First-principles data

La2Pt4GeSi3 [P-4m2, no. 115] | r2SCAN | lanthanum electric field gradient (Vzz) 4.31 ×10²¹ V/m² | (Vxx − Vyy)/Vzz at the La site 0.20 | magnitude of e²qQ/h at the La site 21.5 MHz | highest zero-field quadrupole resonance frequency of the La nuclei 4.59 MHz | germanium electric field gradient (Vzz) -8.13 ×10²¹ V/m² | (Vxx − Vyy)/Vzz at the Ge site 0.00
Rh3Pt4Cu2 [C2/m, no. 12] | r2SCAN | worst-axis ρ0λ 16.0 ×10⁻¹⁶ Ω m²
calciotantite (CaTa4O11) | HSE06 | computed band gap 5.15 eV [measured: band gap 4.4 eV (powder)]
Mg2NiPt [Cmmm] | r2SCAN | Mg–Ni nearest-neighbor distance 2.68 angstrom | Mg–Pt nearest-neighbor distance 2.68 angstrom